Crystal & Symmetry & Case & Functional & Remark & Result & observed \\
\hline
Ag1 Ba1 Li1 Se2 & Cmme & - & HSE06 hybrid DFT & - & calculated minimum direct energy gap 2.338 eV; VRH shear modulus G 18.61 GPa; VRH Young's modulus 48.51 GPa; VRH Poisson's ratio 0.303; longitudinal sound speed in the polycrystalline material 3.484 km s⁻¹; S-wave velocity of the polycrystalline material 1.853 km s⁻¹ & - \\
RhGe & Pnma & +0.75% shear strain between [010] and [001] & r2SCAN meta-GGA & - & average nearest-neighbor distance 2.475 Å; minimum distance from Rh to its nearest neighbors 2.475 Å; longest Rh–X distance (X = first-shell neighbor) 2.556 Å & - \\
SrMg2La & Fm-3m & - & r2SCAN meta-GGA & - & frequency of the lowest Γ-point optical mode (negative values denote imaginary frequencies) 107.1 1/cm & - \\
Ag2 S2 Sr1 & I41/amd & +0.75% [100] uniaxial strain & SevenNet-0 (machine-learned potential) & - & strain-induced change in total energy 0.164 meV per atom; σ (uniaxial, tension positive) 0.284 GPa & - \\
SrAgAuSiTe3Se & P1 & - & DFT-LDA & doubtful: it includes the strain energy of another functional's geometry & ΔH_f -0.45 eV per atom & - \\
Mo1 S3 & Pnma & - & r2SCAN+rVV10 & - & hole effective mass (harmonic mean over directions) 1.116 mₑ & - \\
Al1 As3 In2 & I4/mmm & - & TM & doubtful: it includes the strain energy of another functional's geometry & ΔH_f -0.09 eV per atom & - \\
Cl1 Co1 S1 & C2/m & - & rVV10 & - & volume 17.9 A^3/atom & - \\
Ni3 Pt2 Sn4 & P3m1 & - & DFT (PBEsol) & - & second-order elastic constant C33 268.5 GPa; second-order elastic constant C44 60.03 GPa; VRH Poisson's ratio 0.326; longitudinal sound speed in the polycrystalline material 4.431 km s⁻¹; S-wave velocity of the polycrystalline material 2.252 km s⁻¹; elastic-constant Debye temperature T_D 291.1 K & - \\
Sr3Y2MoO9 & P-3m1 & - & r2SCAN meta-GGA & - & calculated minimum direct energy gap 2.214 eV & - \\
Rh4CuZnGa2 & P4/mmm & - & MS2 & doubtful: it includes the strain energy of another functional's geometry & ΔH_f -0.53 eV per atom & - \\
L1₁-ordered PtCu & - & biaxially strained by +1.6% in the (10-10) plane & r2SCAN meta-GGA & - & volume 13.9 A^3/atom & - \\
NpOI & P4/nmm & - & r2SCAN+SOC & - & highest spin magnetic moment among all atomic sites 3.799 μB; maximum absolute site-resolved orbital moment m_orb 2.668 μB & - \\
Co2 Ge1 Nb2 Si1 & P-4m2 & +2.4% strain along [001], no Poisson relaxation & HSE06 hybrid DFT & - & average nearest-neighbor distance 2.439 Å; minimum distance from Co to its nearest neighbors 2.428 Å; longest Co–X distance (X = first-shell neighbor) 2.461 Å & - \\
Ba2SrRuS6 & I4/m & - & DFT (PBEsol) & - & spin polarisation of the electronic states near the Fermi level -21.12 %; highest spin magnetic moment among all atomic sites 0.253 μB & - \\
Mo3 Se2 Te4 & P-6m2 & - & HSE06 hybrid DFT & - & calculated bandgap energy 0.64 eV & - \\
CoNi4Cu3 & Cmmm & - & EAM (force field) & - & volume 11.3 A^3/atom & - \\
coesite (SiO2) & C2/c & +1.6% biaxial strain in the (010) plane & HSE06 hybrid DFT & - & calculated minimum direct energy gap 7.656 eV; strain-induced change in total energy 4.559 meV per atom; avg. in-plane stress (+ = tension) 4.018 GPa & unstrained SiO2 (P42/mnm): optical gap 8.75 eV (single crystal, 290 K, optical absorption threshold) \\
Nb2V3N5 & P-6m2 & - & DFT-LDA & - & calculated bandgap energy 0.00 eV & - \\
As3 Ga7 P2 Sb2 & Cm & - & PET-MAD-S 1.6+D3(BJ) (machine-learned potential) & - & VRH shear modulus G 40.47 GPa; VRH Young's modulus 100.4 GPa; VRH Poisson's ratio 0.241; empirically predicted hardness H_V 6.111 GPa; longitudinal sound speed in the polycrystalline material 4.776 km s⁻¹; S-wave velocity of the polycrystalline material 2.791 km s⁻¹ & - \\
chalcopyrite CdGeAs2 & I-42d & under 0.5 GPa pressure & r2SCAN meta-GGA & - & volume 25.1 A^3/atom & - \\
MnFe3PtPd & Pmm2 & - & DFT (PBEsol) & doubtful & lattice parameter a 2.612 Å; b-axis lattice constant 3.680 Å; cell length c 7.794 Å; volumetric mass density 11.61 g/cc; average nearest-neighbor distance 2.506 Å & - \\
HgInPSe & R3m & - & RPA@r2SCAN & - & ΔH_f -0.28 eV per atom & - \\
Ge5 S7 & C2/m & - & DFT (PBEsol) & - & ΔH_f -0.29 eV per atom & - \\
SiGe2P4 & P21/m & - & DFT (PBEsol) & - & ΔH_f 0.19 eV per atom & - \\
Fe2Rh3Pt2Ni & Amm2 & - & DFT (PBEsol) & - & volumetric mass density 13.87 g/cc; average nearest-neighbor distance 2.556 Å; lattice parameter a 2.669 Å; b-axis lattice constant 5.328 Å; cell length c 14.64 Å; average distance from the Rh site to its 13 nearest neighbors 2.707 Å & - \\
N3 Rb1 & R-3m & - & DFT (PBEsol) & - & total (electronic + ionic) dielectric constant 4.5 & - \\
Na2 O4 U1 & I4/mmm & - & HSE06+BSE & doubtful & binding energy E_bind of the lowest momentum-direct exciton 1.937 eV; photon energy of the first optically allowed exciton resonance 3.321 eV & - \\
Au1 Ga2 Ta1 & P4/mmm & - & HSE06 hybrid DFT & - & ΔH_f -0.19 eV per atom & - \\
Bi1 Cs1 Cu1 Tl1 & R3m & - & r2SCAN meta-GGA & - & DOS within ~0.2 eV of E_F 0.201 states/eV per atom; ⟨v_F⟩ 3.677 10⁵ m/s & - \\
Ti6Co5Ir & Immm & +1% uniaxial strain along [010] & PBEsol+DMFT & - & long-time d-shell moment in the paramagnet (maximum over sites) 0.555 μB; largest equal-time local magnetic moment of any d shell 1.617 μB; quasiparticle mass renormalisation 1.661 & - \\
Co1 Mn2 Pd5 & P3m1 & - & DFT (PBEsol) & - & volume 13.9 A^3/atom & - \\